rhombohedral ordered AlP0.125As0.625Sb0.25 in R3m, biaxially strained by -1% in the (11-20) plane / r²SCAN+D3(BJ) / calculated smallest direct gap: 1.073 eV
IrBiSe in P213, +0.8% uniaxial strain along [111] / HSE06 / calculated smallest direct gap: 1.628 eV / strain energy Es: 0.715 meV/atom / σ_uniaxial (tensile > 0): 1.452 GPa
monoclinic Pb6S3SeTe2 in Cm / HSE06 / calculated smallest direct gap: 1.347 eV
tetragonal PbZrSn2O6 in P4mm / PBEsol / calculated smallest direct gap: 2.276 eV
rhombohedral ZnCd6S2Se5 in R3m, biaxially strained by -1.2% in the (0001) plane / HSE06 / calculated smallest direct gap: 1.589 eV
N in P63/mmc / DD-r²SCANH / calculated smallest direct gap: 14.59 eV [observed: N2 (Pa-3): optical gap = 8.5 eV (film, 6 K, VUV absorption)]
inverse spinel TiMg2O4 in Imma / r²SCAN / calculated smallest direct gap: 3.182 eV
triclinic Bi2SbAsS6Se2 in P1, with the lattice vectors of In2SbAsS6Se2 / HSE06 / calculated smallest direct gap: 2.542 eV
monoclinic AsS2 in C2/m / HSE06+D3 / calculated smallest direct gap: 2.182 eV
rhombohedral Cd6PbS7 in R3m / HSE06 / calculated smallest direct gap: 2.227 eV
orthorhombic ordered Cd0.75Hg0.25Se in Pmm2 / evGW0@r²SCAN / calculated smallest direct gap: 0.803 eV
rhombohedral Pb7S6Te in R-3m / PBEsol / calculated smallest direct gap: 0.268 eV
C12H16NiO2Se8 in P-1 / HSE06+D3(BJ) (remark: doubtful: it relaxed to a cell whose proportions differ from the given one's by over 8%) / calculated smallest direct gap: 0.913 eV / direction-averaged hole mass mh (harmonic mean): 2.578 m0
tetragonal Sr3AsClBr2 in P4/mmm / r²SCAN+rVV10 / calculated smallest direct gap: 1.832 eV
tetragonal CuLi2Cl3 in I4/mmm / HSE06 / calculated smallest direct gap: 4.392 eV / direction-averaged hole mass mh (harmonic mean): 0.854 m0
hexagonal SiS2 in P63/mmc / HSE06+D3(BJ) / calculated smallest direct gap: 1.271 eV
monoclinic GaCdAgTe2Se in Cc, biaxially strained by -3% in the (100) plane / PBEsol0 / calculated smallest direct gap: 1.550 eV
orthorhombic Zr2MgCaO6 in Pmn21 / B1WC / calculated smallest direct gap: 5.539 eV
rhombohedral CsClF2 in R-3m / WC / calculated smallest direct gap: 3.777 eV
monoclinic Al2InP3 in C2/m, pressure: 0.5 GPa / HSE06 / calculated smallest direct gap: 1.312 eV
tetragonal TaTiAlO6 in P42nm / GW (G0W0@r²SCAN) / calculated smallest direct gap: 3.694 eV
rhombohedral Pb4CdS4Se in R3m, uniaxial strain ∥ [11-20]: +2.25% / mTASK / calculated smallest direct gap: 1.721 eV
rhombohedral CdK4Cl6 in R-3c, biaxially strained by +3% in the (0001) plane / evGW0@r²SCAN / calculated smallest direct gap: 7.315 eV
rhombohedral TlLuSe2 in R-3m / HSE06 / calculated smallest direct gap: 2.517 eV
triclinic C24H20ClNO2Se2 in P-1 / HSE06+D3(BJ) / calculated smallest direct gap: 1.561 eV
monoclinic Sn3TiS6Se2 in C2 / GLLB-SC / calculated smallest direct gap: 0.856 eV
triclinic C4H4Cl2 in P-1 / GW (G0W0@HSE06) / calculated smallest direct gap: 5.959 eV
orthorhombic Sc2Ba2O5 in Pbam, pressure: 6 GPa / ωB97X / calculated smallest direct gap: 9.226 eV
MgCdSn2O4 in Pmm2 / sX-LDA / calculated smallest direct gap: 0.542 eV / median of the optical transition energies: 2.937 eV
cubic C12O12Ru4S4 in I-43m, pressure: 3 GPa / TASK / calculated smallest direct gap: 3.285 eV
KNaTl2Cl8 in I-4 / DD-r²SCANH / calculated smallest direct gap: 4.885 eV
monoclinic BiLaNa2Se4 in P2/m / r²SCAN0 / calculated smallest direct gap: 3.353 eV